Calculated properties

Formula; Symmetry; System; Theory; Remark; Result; measured
MgZn2Te3; -; (100) film, about 11 Å thick ({110} on the underlying cubic axes), with S for the outermost Te; r2SCAN+D3(BJ); -; EA 3.73 eV; -
ScS (scandium monosulfide); -; (001) film, about 8 Å thick, with Y for the outermost Sc; DFT-PBE; -; theoretical energy gap 0.00 eV; -
B27 titanium monosilicide; -; In-for-Si substitution, 1 in 16; DFT-r2SCAN; doubtful: it includes the strain energy of another functional's geometry; substitution energy 2.23 eV; -
W2B; I4/mcm; neutral H interstitial, 24-atom cell, B-rich; SevenNet-l3i5 (machine-learned potential); -; energy of formation 0.51 eV; -
Ge2Si7C3; Cm, #8; In-for-Ge substitution (4-fold site), 1 in 6; DFT-r2SCAN; -; "a-axis lattice constant 13.00 Å; b 3.441 Å; c 8.691 Å; average distance from the impurity site to the 4 nearest atoms 2.479 Å; relative change in volume per atom 1.054 %"; -
Al2Si2O7 (001); C2/c, #15; 13.2 Å film; rigid-ion Morse (force field); -; surface energy σ 2.39 J/m2; -
zinc-blende tin carbide (110); F-43m, #216; 7.1 Å film, hydrogen-capped; HSE06@PBE; -; theoretical energy gap 2.91 eV; -
HfZrO4; I41/a; (110) surface, 5.4 Å film; vdW-DF-C09; -; EA 2.42 eV; -
ordered Sb2S1.5Te1.5; Cm, #8; sheet, 2 layers; PBE+D3(BJ); -; EA 4.59 eV; -
PtNi6; C2/m, #12; -; DFT-PBEsol; -; mean atomic volume 11.2 Å³ per atom; -
NiAs-type zirconium monotelluride; -; -; DFT-PBE; -; mean atomic volume 24.1 Å³ per atom; volume 22.49 Å³/atom (diffraction)
NbMoReS6; -; sheet; DFT-r2SCAN; -; EA 4.65 eV; -
chalcopyrite MgSnAs2; I-42d, #122; Ga-for-Mg substitution, 12.5% Ga; DFT (LDA); -; theoretical highest occupied to lowest unoccupied eigenvalue gap 0.000 eV; -
Si2Ge2H; -; sheet; HSE06@PBE; -; ionization potential 4.65 eV; -
Ba3SrZr2Sn2O12; I4mm; -; WC; doubtful: it includes the strain energy of another functional's geometry; ΔH_f -3.00 eV atom⁻¹; -
ordered Zr0.25Ti0.75N (11-20); R-3m, #166; 4.6 Å film; DFT-PBE; -; WF 3.12 eV; -
W3GeSi5; Fmm2; Zr substituting for W (next to 1 Ge and 9 Si), 1 in 9; r2SCAN+SOC; -; mean density of states in a window of roughly ±0.4 eV centred on E_F 0.194 states/eV per atom; -
monoclinic AlNbO4; C2/m; (100) surface, 17.5 Å film; DFT-HSE06; -; theoretical energy gap 4.74 eV; -
Ru2HgSi; P4/mmm, #123; -; DFT-PBEsol; -; "mean density of states in a window of roughly ±0.2 eV centred on E_F 1.068 states/eV per atom; average electron speed at the Fermi level 3.161 10⁵ m/s"; -
ordered W0.5Mo0.5 (010); Pmm2, #25; 15.6 Å film; DFT-PBEsol; -; "mean nearest-neighbour distance 2.677 Å; slab thickness between the outermost nuclei 13.20 Å; minimum atomic pair distance r_min 2.637 Å"; -
Co6Fe4NiPt; Fmm2, #42; -; DFT-r2SCAN; doubtful: it includes the strain energy of another functional's geometry; ΔH_f -0.03 eV atom⁻¹; -
TiSiGe (001); P2/c, #13; 12.0 Å film; DFT-PBE; -; mean density of states in a window of roughly ±0.2 eV centred on E_F 0.570 states/eV per atom; -
TiCo2Be (110); Fm-3m, #225; 7.9 Å film; DFT-PBE; -; mean density of states in a window of roughly ±0.2 eV centred on E_F 0.654 states/eV per atom; -
purple plague (AuAl2); -; neutral Al interstitial, 24-atom cell; DFT-PBE; -; mean density of states in a window of roughly ±0.4 eV centred on E_F 0.246 states/eV per atom; -